Computed values

CaGa₂P₂ in P6₃/mmc, No. 194 | r²SCAN | volume 20.9 A^3/atom
ZnCr₂F₁₂ in P1̄, No. 2 | r2SCAN+U+rVV10 | volume 11.7 A^3/atom
Cs2VS3 in Cmcm | r2SCAN+rVV10 | volume 29.9 A^3/atom
Ba₃Zn₅In₂O₁₁ in F4̄3m, No. 216 | r²SCAN | volume 14.2 A^3/atom [experiment: volume = 14.19 Å³/atom (diffraction)]
Na₂HPO₄·H₂O in P1̄, No. 2 | r²SCAN | volume 10.0 A^3/atom
Gd₃SbO₇ in Cmcm, No. 63 | r²SCAN | volume 13.7 A^3/atom
Ho₂ZnS₄ in Pnma, No. 62 | r²SCAN | volume 23.6 A^3/atom
Han purple in I4/mmm, No. 139 | r²SCAN | volume 13.9 A^3/atom [experiment: BaCuSi2O6 (I41/acd): volume = 13.86 Å³/atom (diffraction)]
beta-NaFeO2-type lithium thiogallate | r²SCAN | volume 20.1 A^3/atom [experiment: volume = 19.90 Å³/atom (diffraction)]
Gd₃(SeO₃)₄F in P6₃mc, No. 186 | r²SCAN | volume 16.4 A^3/atom
Hg₂CdTe₃ in Cc, No. 9 | r2SCAN+rVV10 | volume 34.7 A^3/atom
YAlTe₃ in Ama2, No. 40 | r2SCAN+rVV10 | volume 36.1 A^3/atom
YbBi₂O₄I in P4/mmm, No. 123 | r²SCAN | volume 18.2 A^3/atom [experiment: volume = 17.92 Å³/atom (diffraction)]
BaPd₂O₃ in I4₁/amd, No. 141 | r²SCAN | volume 15.8 A^3/atom
AgNiPd₂O₆ in C2/m, No. 12 | r2SCAN+U | volume 13.2 A^3/atom
tungsten oxytetrachloride in I4, No. 79 | r2SCAN+rVV10 | volume 23.1 A^3/atom [experiment: volume = 23.94 Å³/atom (diffraction)]